Calculated properties

When CaSiN2 [#64] is calculated with r2SCAN0, the computed minimum vertical band gap is 4.402 eV. In experiments on CaSiN2 (orthorhombic, Pbca), the optical gap is 4.16 eV (powder, diffuse reflection spectrum). We ran HSE12 on Ag3Cd2BiO6 [C2/m] (-3% biaxial strain in the (010) plane) (remark: doubtful) and found that its computed minimum vertical band gap is 1.426 eV. We ran N12 on MgY2SnN4 [I-42m] and found that its computed minimum vertical band gap is 1.774 eV. We ran GGA-PBEsol on RbP3 [I4/mcm] and found that its computed minimum vertical band gap is 0.956 eV. When Al3BP3As [Pmm2] (+0.75% biaxial strain in the (001) plane) is calculated with DD-RSH-CAM, the computed minimum vertical band gap is 1.585 eV. When Ga5AlP4Sb2 [Pmm2] (+1.5% biaxial strain in the (001) plane) is calculated with HSE, the computed minimum vertical band gap is 1.064 eV, the energy difference ΔE with respect to the unstrained lattice is 3.941 meV/atom and the average in-plane stress (σ_xx + σ_yy)/2 (tensile > 0) is 1.795 GPa. We ran r2SCAN0 on 1T-HfSe2 [#164] (-3.6% equibiaxial strain in (0001)) and found that its computed minimum vertical band gap is 2.817 eV. Measurements on unstrained HfSe2 (1T, P-3m1) find a smallest direct gap of 2.02 eV (reflectivity). We ran HSE on ScGaAl2N4 [#25] (+3% equibiaxial strain in (001)) and found that its computed minimum vertical band gap is 3.926 eV. We ran optB88-vdW on Sn5S3Te2 [#12] (keeping the Pb5S3Te2 lattice) (remark: doubtful: the gap is so narrow that the bands may be crossed or inverted) and found that its computed minimum vertical band gap is 0.228 eV. When rhombohedral BN ([11-20] axis strained by +2%, remaining dimensions unchanged) is calculated with rev-vdW-DF2, the computed minimum vertical band gap is 4.578 eV. Experimentally, BN (hexagonal (layered), P63/mmc) has a smallest direct gap of 6.42 eV (film, 300 K, photocurrent excitation spectroscopy). When LiYS2 [#141] is calculated with HSE, the computed minimum vertical band gap is 2.960 eV. We ran rVV10 on N3Cl [#36] (at p = 4 GPa) and found that its computed minimum vertical band gap is 1.668 eV. We ran HISS+SOC on InAlP2 [#122] (-1.5% equibiaxial strain in (001)) and found that its computed minimum vertical band gap is 2.659 eV, its energy difference ΔE with respect to the unstrained lattice is 4.133 meV/atom and its average in-plane stress (σ_xx + σ_yy)/2 (tensile > 0) is -1.988 GPa. In the lab, Al0.5In0.5P (alloy, F-43m) shows a smallest direct gap of 2.61 eV (film, 6e+17 carriers per cm³, p-type cladding layer in laser structure, photoreflectance). We ran DD-RSH-CAM+SOC on Mg4SeTe3 [I-42m] (-0.8% biaxial strain in the (001) plane) and found that its computed minimum vertical band gap is 3.429 eV. When Ca2AuP [#225] (keeping the Ba2AuP lattice) is calculated with SOGGA11, the computed minimum vertical band gap is 0.190 eV. When SiO2 [C2] (+1.5% uniaxial strain along [100], other dimensions held) is calculated with r2SCAN+D4, the computed minimum vertical band gap is 6.461 eV. In the lab, unstrained SiO2 (P42/mnm) shows an optical gap of 8.75 eV (single crystal, 290 K, optical absorption threshold). When stibnite Sb2S3 [#62] ([001] axis strained by +2%, remaining dimensions unchanged) is calculated with HSE06+D3, the computed minimum vertical band gap is 2.021 eV, the energy difference ΔE with respect to the unstrained lattice is 1.078 meV/atom and the uniaxial stress σ (positive in tension) is 0.704 GPa. In the lab, unstrained Sb2S3 (Pnma) shows a smallest direct gap of 1.72 eV (single crystal, direct, optical absorption). When hexagonal ZnTe [#186] (strained +1.2% in shear between [11-20] and [0001]) is calculated with HSE, the computed minimum vertical band gap is 2.263 eV. In experiments on ZnTe (P63mc), the band gap is 2.3 eV (nanostructure, micro-photoluminescence of single nanowires at room temperature). We ran HSE on YTaN2O [Pmc21] and found that its computed minimum vertical band gap is 3.047 eV and its hole effective mass (harmonic mean over directions) is 0.686 m₀. In the lab, YTaN2O (alloy, Pnma) shows a band gap of 2.1 eV (diffuse reflectance). We ran HSE03 on hafnon (HfSiO4) and found that its computed minimum vertical band gap is 7.329 eV. We ran SG4 on KTiF5 [Immm] and found that its computed minimum vertical band gap is 4.220 eV. When Al5P3AsSb [R3m] is calculated with HSE, the computed minimum vertical band gap is 1.430 eV. When In4Ga2P3As3 [P3m1] is calculated with MGGAC, the computed minimum vertical band gap is 1.150 eV. We ran evGW0@PBEsol on YTeBr [Pmmn] (+1% biaxial strain in the (001) plane) and found that its computed minimum vertical band gap is 2.762 eV. We ran MS2 on Ba2PtSe [P4/mmm] and found that its computed minimum vertical band gap is 1.290 eV. We ran r2SCAN+D3(BJ) on ZrPt2SSe5 [#156] ([0001] axis strained by +2.25%, remaining dimensions unchanged) (remark: doubtful: the gap is so narrow that the bands may be crossed or inverted) and found that its computed minimum vertical band gap is 0.915 eV. When wurtz-kesterite Ag2ZnSiS4 is calculated with v2-sregTM, the computed minimum vertical band gap is 2.062 eV. In the lab, it shows an optical gap of 3.28 eV. When MgSnN2 [I-42d] (-2% uniaxial strain along [100]) is calculated with HSE, the computed minimum vertical band gap is 2.148 eV. In experiments on unstrained MgSnN2 (alloy, Fm-3m), the band gap is 2.3 eV. When Ba2ZnO2I2 [#12] (keeping the Sr2ZnO2I2 lattice) is calculated with HSE, the computed minimum vertical band gap is 4.887 eV. We ran r2SCAN+rVV10 on CsHI2 [#15] and found that its computed minimum vertical band gap is 4.497 eV. When InAl5AsSb5 [P3m1] (at 3 GPa) is calculated with GGA-PBEsol, the computed minimum vertical band gap is 0.646 eV. When SrSeO4 [#88] (-2.25% equibiaxial strain in (001)) is calculated with GGA-PBEsol, the computed minimum vertical band gap is 3.817 eV.